Computed values

| compound | symmetry | case | lab value | method | remark | result |
|---|---|---|---|---|---|---|
| Zn2Ge3O8 | - | thin (100)-oriented layer, around 10 Å in thickness, indices relative to the ordered structure's axes, outermost Zn exchanged for Cu | - | PBEsol | - | largest local magnetic moment (spin contribution) 0.551 Bohr magnetons |
| Sr2TeBr2 | R-3m, rhombohedral | neutral H interstitial, 35 atoms per supercell | - | r2SCAN+D3(BJ) | - | net spin magnetization integrated over the cell 1 Bohr magnetons; largest local magnetic moment (spin contribution) 0.340 Bohr magnetons |
| Hf4Nb2TiC7 | Imm2 | V substituting for Nb (site 1 of 2), 1 in 4 | - | r2SCAN+SOC | - | DOS near EF (about ±0.4 eV) 0.254 states/eV per atom |
| D019 Ti3Sn | - | (10-10) face, 15.2 Å thick film | - | rev-vdW-DF2 | doubtful: it includes the strain energy of another functional's geometry | specific surface energy 1.74 J/m2 |
| D022 VPt3 | - | substitutional Sn on the vanadium site, substituted fraction x = 1/9 | - | PBEsol | - | DOS near EF (about ±0.4 eV) 0.925 states/eV per atom; spin polarisation in the vicinity of the Fermi level 8.88 %; largest local magnetic moment (spin contribution) 0.401 Bohr magnetons |
| CuGaOS | P2_1/c, monoclinic | - | - | HSEsol | - | calculated band-gap energy 1.10 eV |
| marcasite-type osmium ditelluride | - | (1 0 0) face, 5.3 Å thick film | - | MS-PBEl | doubtful: it includes the strain energy of another functional's geometry | specific surface energy 1.71 J/m2 |
| HfZrPd4In2 | P-6m2, hexagonal | - | - | PBEsol | - | formation energy per atom -0.65 eV/atom |
| Zr3ZnIn2 | P4/mmm, tetragonal | substitutional Ag on the In site, substituted fraction x = 1/18 | - | r²SCAN | - | lattice constant a 3.112 angstrom; c-axis lattice parameter 12.79 angstrom; average distance from the impurity site to the 12 nearest atoms 3.114 angstrom; ΔV_atom/V_atom -0.374 % |
| Au12Ag3Zn | P4/mmm, tetragonal | neutral vacancy on the Ag sublattice (site 1 of 2), 32 atoms per supercell | - | r²SCAN | - | mean outward relaxation of the nearest neighbours around the defect -0.048 angstrom; largest displacement of a host atom 0.074 angstrom |
| Fe2Co4InGa | P4/mmm | - | - | PET-OMat-S (machine-learned potential) | - | volume 12.5 Å3/atom |
| sodium hexachloropalladate | R-3, rhombohedral | freestanding sheet, 1-layer | - | HSE06+D3 | - | electron affinity (EA) 5.64 eV |
| YMn2B2 | I4/mmm, tetragonal | (1 0 0) face, 5.1 Å thick film | - | r²SCAN | doubtful: it includes the strain energy of another functional's geometry | specific surface energy 2.33 J/m2 |
| Sr2NiMoO6 | Fm-3m | - | Sr2NiMoO6 (I4/m): band gap = 2.1 eV (nanostructure, optical absorption) | AM05 | - | calculated band-gap energy 0.43 eV |
| In5GaSe3S3 | P3m1, trigonal | substitutional Te on the Se site (site 3 of 3), doped with 8.33% tellurium | - | DD-r2SCANH+SOC | - | calculated largest eigenvalue gap in the neighborhood of the Fermi level 1.717 eV; calculated highest occupied to lowest unoccupied eigenvalue gap 1.717 eV |
| Co6PdPtNi | Cm | - | - | vdW-DF2 | - | DOS near EF (about ±0.4 eV) 1.179 states/eV per atom; spin polarisation in the vicinity of the Fermi level -52.28 %; largest local magnetic moment (spin contribution) 1.654 Bohr magnetons |